DFT results

r²SCAN predicts that MoSiC₂ (No. 160) has a density of 5.296 g/cm³, a mean distance to the nearest neighbour of 1.929 Å, a lattice constant a of 3.105 Å, a lattice constant c of 16.68 Å and a mean distance from the Mo site to its 4 nearest neighbours of 2.047 Å.
PBEsol gives NaI (sodium iodide) (No. 225) a density of 3.813 g/cm³, a mean distance to the nearest neighbour of 3.196 Å, a lattice constant a of 6.392 Å and a mean distance from the I site to its 6 nearest neighbours of 3.196 Å. When it is measured, the density is 3.67 g/cm³ (nominal density) and a = 6.5 Å.
PBEsol gives SrI₂ (strontium iodide) (No. 225) a density of 4.586 g/cm³, a mean distance to the nearest neighbour of 3.424 Å, a lattice constant a of 7.908 Å and a mean distance from the I site to its 4 nearest neighbours of 3.424 Å. Experimentally, SrI2 (Pbca) has a density of 4.42 g/cm³.
PBEsol predicts that Zn₂Ag (No. 140) has a density of 8.020 g/cm³, a mean distance to the nearest neighbour of 2.596 Å, a lattice constant a of 6.074 Å, a lattice constant c of 5.357 Å and a mean distance from the Zn site to its 15 nearest neighbours of 3.045 Å.
PBEsol gives Ru₂ScZr (No. 123) a density of 8.600 g/cm³, a mean distance to the nearest neighbour of 2.768 Å, a mean distance from Zr to its 8 nearest neighbours of 2.768 Å and a mean distance from Sc to its 8 nearest neighbours of 2.768 Å.
PBEsol gives rock-salt ScP (Fm-3m) a density of 3.478 g/cm³, a mean distance to the nearest neighbour of 2.627 Å, a lattice constant a of 5.253 Å and a mean distance from the Sc site to its 6 nearest neighbours of 2.627 Å. As measured, it has a density of 3.28 g/cm³ (X-ray) and a = 5.309 Å (NaCl type, 298 K).
PBEsol gives CuMgP (No. 194) a density of 4.299 g/cm³, a mean distance to the nearest neighbour of 2.446 Å, a lattice constant a of 3.887 Å, a lattice constant c of 7.015 Å and a mean distance from the Mg site to its 12 nearest neighbours of 2.848 Å.
r²SCAN predicts that perovskite cesium calcium chloride has a density of 2.924 g/cm³, a mean distance to the nearest neighbour of 2.931 Å, a lattice constant a of 5.414 Å and a mean distance from the Cl site to its 2 nearest neighbours of 2.707 Å. When it is measured, the density is 2.9 g/cm³ and a = 5.399 Å (cubic perovskite, 260 K, neutron powder diffraction).
PBEsol gives HfAl2 (I4/mmm) a density of 7.351 g/cm³, a mean distance to the nearest neighbour of 2.818 Å, a lattice constant a of 3.058 Å, a lattice constant c of 11.23 Å and a mean distance from the Hf site to its 12 nearest neighbours of 2.955 Å. Measurements on HfAl2 (P63/mmc) find a density of 7.532 g/cm³ (X-ray).
PBEsol predicts that VNb₂B₆ (No. 166) has a density of 6.405 g/cm³, a mean distance to the nearest neighbour of 1.956 Å, a lattice constant a of 5.303 Å, a lattice constant c of 9.632 Å, a mean distance from Nb to its 12 nearest neighbours of 2.390 Å and a mean distance from V to its 12 nearest neighbours of 2.383 Å.
r²SCAN predicts that CSi₇ (No. 121) has a density of 2.527 g/cm³, a mean distance to the nearest neighbour of 2.096 Å, a lattice constant a of 5.174 Å, a lattice constant c of 10.24 Å and a mean distance from the C site to its 4 nearest neighbours of 1.947 Å.
PBEsol predicts that hawleyite (cadmium sulfide) (-3.6% (001) biaxial strain) has a density of 4.949 g/cm³, a mean distance to the nearest neighbour of 2.510 Å, a shortest distance from S to its first shell of neighbours of 2.510 Å, a longest distance from S to its first shell of neighbours of 2.510 Å and a strain normal to the (001) plane of 5.052 %. When unstrained CdS (cubic, F-43m) is measured, the density is 4.83 g/cm³ (298 K).
PBEsol gives fluorite calcium fluoride (-1% (001) biaxial strain) a density of 3.295 g/cm³, a mean distance to the nearest neighbour of 2.338 Å, a shortest distance from F to its first shell of neighbours of 2.338 Å, a longest distance from F to its first shell of neighbours of 2.338 Å and a strain normal to the (001) plane of 0.578 %. In the lab, unstrained CaF2 (CaF2 type, Fm-3m) shows a density of 3.18 g/cm³.
PBEsol gives rock-salt lithium iodide (ε_[001] = -1%, uniaxial) a density of 4.351 g/cm³, a mean distance to the nearest neighbour of 2.921 Å, a shortest distance from I to its first shell of neighbours of 2.921 Å, a longest distance from I to its first shell of neighbours of 2.957 Å and a mean transverse strain of 0.233 %. Experimentally, unstrained LiI (Fm-3m) has a density of 4.06 g/cm³ (activated scintillator).
PBEsol gives CaWO₄ (calcium tungstate) (No. 141) a density of 5.319 g/cm³, a mean distance to the nearest neighbour of 1.880 Å, a lattice constant a of 7.366 Å, a lattice constant c of 6.627 Å and a mean distance from the W site to its 4 nearest neighbours of 1.788 Å. When CaWO4 (scheelite, I41/a) is measured, the density is 6.062 g/cm³.
r²SCAN gives VTa₂TiC₄ (No. 123) a density of 10.14 g/cm³, a mean distance to the nearest neighbour of 2.180 Å, a lattice constant a of 4.370 Å, a lattice constant c of 4.360 Å and a mean distance from the Ti site to its 6 nearest neighbours of 2.183 Å.